formula  symmetry  system  measured  theory  remark  result
calcite-type strontium carbonate  -  -  -  r²SCAN  -  computed width of the largest electronic gap close to EF 5.330 eV; computed HOMO-LUMO energy gap ΔEHL 5.330 eV
NiO  R-3m  -  band gap = 3.5 eV (4 K, optical reflectivity)  vdW-DF2  -  computed width of the largest electronic gap close to EF 1.163 eV; computed HOMO-LUMO energy gap ΔEHL 1.163 eV
ordered Cd0.5Zn0.5Te  P3m1  -  -  PBE  -  computed width of the largest electronic gap close to EF 0.611 eV; computed HOMO-LUMO energy gap ΔEHL 0.611 eV
orthorhombic dibarium silicate  Pnma  substitutional Sn on the Si site (Sn_{Si}), 1 in every 4 substituted  -  optB86b-vdW  -  computed width of the largest electronic gap close to EF 3.546 eV; computed HOMO-LUMO energy gap ΔEHL 3.546 eV
ordered ZnTe0.75S0.25  P-43m  neutral antisite Te on the Zn sublattice (Te_{Zn}), periodic cell with 32 atoms  -  PBE  -  computed width of the largest electronic gap close to EF 0.694 eV; computed HOMO-LUMO energy gap ΔEHL 0.694 eV
rutile germanium oxide  P4_2/mnm  -  band gap = 4.68 eV (rutile)  LDA  -  computed width of the largest electronic gap close to EF 1.028 eV; computed HOMO-LUMO energy gap ΔEHL 1.028 eV
LaYO3 (lanthanum yttriate)  P-3m1  -  -  B3LYP  -  computed width of the largest electronic gap close to EF 5.888 eV; computed HOMO-LUMO energy gap ΔEHL 5.888 eV
MnTiO3  R3c  neutral Ti vacancy, 40-atom cell  -  r²SCAN  -  computed width of the largest electronic gap close to EF 0.332 eV; computed HOMO-LUMO energy gap ΔEHL 0.127 eV
cubic cadmium(II) telluride  -  substitutional Bi on the Te site (Bi_{Te}), 1 in every 16 substituted  undoped CdTe (zinc blende, F-43m): band gap = 1.5 eV  r²SCAN  doubtful  computed width of the largest electronic gap close to EF 0.814 eV
ordered Sn0.2Si0.8C  R3m  substitutional As on the C site (As_{C}) (site 3 of 5), 1 in every 20 substituted  -  GFN1-xTB (tight binding)  -  computed width of the largest electronic gap close to EF 1.258 eV; computed HOMO-LUMO energy gap ΔEHL 0.000 eV
orthorhombic indium(II) sulfide  Pnnm  -  band gap = 1.9 eV (orthorhombic)  HSE06@PBE  doubtful  computed width of the largest electronic gap close to EF 1.912 eV; computed HOMO-LUMO energy gap ΔEHL 1.912 eV
monoclinic hafnium dioxide  -  -  band gap = 5.54 eV (monoclinic, single crystal, optical measurement quoted from earlier work)  HSE06@PBE  -  computed width of the largest electronic gap close to EF 5.856 eV; computed HOMO-LUMO energy gap ΔEHL 5.856 eV